Simulation summary

r2SCAN gives Be2Zn7As6 (P-1) a density of 5.40 g/cc, a decomposition energy ΔEd (compound minus competing phases) of 42 meV per atom and a cohesive energy of 2.51 eV atom⁻¹.
r2SCAN predicts that Mg₄NbRh₅ (P4/m) has a modulus of elasticity in shear of 69 GPa and a Young modulus of 179 GPa.
r2SCAN predicts that the (010) surface of CoAsO4 (Cmmm) (no spin) has an ionisation energy of 6.82 eV.
r2SCAN predicts that Li₃Mg₂ZnAs₃ (I4̄m2) has an average volume per atom of 18.7 Å^3/atom.
r2SCAN, at 300 K with vibrations gives LaTaO4 (C2/c) a r2SCAN volume at room temperature including vibrational effects of 13.99 Å^3/atom. Experiment gives LaTaO4 (Cmc21) a volume of 13.63 Å³/atom (diffraction).
r2SCAN+rVV10, for one domain at 0 K gives RaCdSiS₄ (Ama2) an absolute value of the piezoelectric charge constant d33 along the c axis of 1.1 pC/N.
GW (G₀W₀@r2SCAN) predicts that KLaTe₂ (R3̄m) (start: r²SCAN) has a calculated energy band gap of 2.75 eV.
r2SCAN gives ReTcB4 (Pmm2) a modulus of elasticity in shear of 251 GPa and a Young modulus of 599 GPa.
r2SCAN gives Sc2SeS (P63/mmc) a magnetization M of 0.00 μB per atom.
r2SCAN+rVV10 predicts that CsSnCl₃ (I23) has a formation energy per atom of -1.70 eV atom⁻¹.
r2SCAN gives SrW₆Br₆Cl₈ (R3̄) a modulus of elasticity in shear of 4 GPa and a Young modulus of 10 GPa.
r2SCAN+rVV10 predicts that Ba₄Bi₂O (I4mm) has a density of 6.29 g/cc, a decomposition energy ΔEd (compound minus competing phases) of -60 meV per atom and a cohesive energy of 4.14 eV atom⁻¹.
r2SCAN, of the electrons alone, at long wavelengths predicts that CeZr₂GeO₈ (I4̄2m) has a Δn of 0.050 and a refractive index of 2.321.
r2SCAN gives LiNi₄Be₃ (Im3̄m) a formation energy per atom of -0.31 eV atom⁻¹.
DD-RSH-CAM with spin-orbit coupling gives NaBaBr₃ (Pnma) a calculated Eg^dir − Eg (DD-RSH-CAM) of 0.00 eV.
r2SCAN+rVV10 predicts that K12Pr10Se3S20 (P2) has a compression modulus of 41 GPa.